{"formula": "Rb2VCl3F", "sg": "Immm", "case": "+2.4% uniaxial strain along [001]", "xc": "PBEsol+SOC", "remark": "not the ground state", "magnetic moment [μB/atom]": 0.43}
{"formula": "YNi", "sg": "Pm-3m", "case": "on the lattice of YPt", "xc": "WC", "magnetic moment [μB/atom]": 0.00}
{"formula": "La2FeZnO6", "sg": "R-3", "case": "at a pressure of 20 GPa", "xc": "AM05", "magnetic moment [μB/atom]": 0.20}
{"formula": "Al3VO4Cl4", "sg": "Fmm2", "xc": "r2SCAN+D3(BJ)-ATM", "magnetic moment [μB/atom]": 0.17}
{"formula": "LiMnO2", "sg": "P2/c", "xc": "r²SCAN", "magnetic moment [μB/atom]": 0.00}
{"formula": "Mg2NiO3", "sg": "Immm", "xc": "PBEsol+U", "magnetic moment [μB/atom]": 0.00}
{"formula": "FeCuZn6", "sg": "P4/mmm", "xc": "r²SCAN", "remark": "not the ground state", "magnetic moment [μB/atom]": 0.28}
{"formula": "MnNi2CuN", "sg": "P4/mmm", "xc": "LDA", "remark": "not the ground state", "magnetic moment [μB/atom]": 0.68}
{"formula": "BaCrF6", "sg": "R-3m", "case": "(0001)-plane biaxial strain: +1%, cell clamped out of plane", "xc": "r²SCAN", "magnetic moment [μB/atom]": 0.25}
{"formula": "CaCoSn", "sg": "P4/nmm", "xc": "r²SCAN", "magnetic moment [μB/atom]": 0.55}
{"formula": "Ca4Fe", "sg": "Pm-3m", "xc": "r2SCAN+SOC", "magnetic moment [μB/atom]": 0.49}
{"formula": "CrSiTe3", "sg": "R-3", "case": "uniaxially strained by +2.4% along [1-100]", "expt.": "unstrained CrSiTe3 (layered van der Waals honeycomb, R-3): saturation moment per atom = 0.6 μB (single crystal, 2 K, isothermal magnetization)", "xc": "HSE06+D3(BJ)", "magnetic moment [μB/atom]": 0.60}
{"formula": "NaMnCl3", "sg": "R-3", "xc": "HISS", "magnetic moment [μB/atom]": 1.00}
{"formula": "MnZn3Se4", "sg": "P-43m", "xc": "r²SCAN", "magnetic moment [μB/atom]": 0.62}
{"formula": "Fe2BiSbO8", "sg": "Immm", "case": "uniaxially strained by +0.8% along [100]", "xc": "r2SCAN+rVV10", "magnetic moment [μB/atom]": 0.00}
{"formula": "Na2MnSnCl6", "sg": "R3", "case": "cell parameters taken from Na2MnSnBr6", "xc": "r²SCAN", "magnetic moment [μB/atom]": 0.50}
{"formula": "TiCo5", "sg": "Cmmm", "case": "on the lattice of TiIr5", "xc": "LDA", "remark": "doubtful", "magnetic moment [μB/atom]": 1.06}
{"formula": "NaLaVO4", "sg": "P4/nmm", "xc": "optB88-vdW", "remark": "not the ground state", "magnetic moment [μB/atom]": 0.13}
{"formula": "Co4Ni", "sg": "Immm", "case": "+2.4% biaxial strain in the (100) plane, other dimensions held", "xc": "LDA", "magnetic moment [μB/atom]": 1.42}
{"formula": "CoPt8", "sg": "I4/mmm", "xc": "r²SCAN", "remark": "doubtful: two programs disagree under PBEsol", "magnetic moment [μB/atom]": 0.45}
{"formula": "B19 TiAu", "sg": "Pmma", "xc": "PBEsol", "magnetic moment [μB/atom]": 0.25}
{"formula": "MgMo2Se4", "sg": "Fd-3m", "xc": "LDA", "remark": "not the ground state", "magnetic moment [μB/atom]": 0.76}
{"formula": "Mn2YBiO6", "sg": "R3", "case": "on the lattice of Mg2YBiO6", "xc": "PBEsol", "magnetic moment [μB/atom]": 0.80}
{"formula": "Fe3Ge", "sg": "Fm-3m", "case": "uniaxially strained by -1.2% along [111]", "expt.": "unstrained Fe3Ge (Fm-3m): saturation moment per atom = 1.323 μB (saturation magnetisation)", "xc": "PBEsol+SOC", "magnetic moment [μB/atom]": 1.39}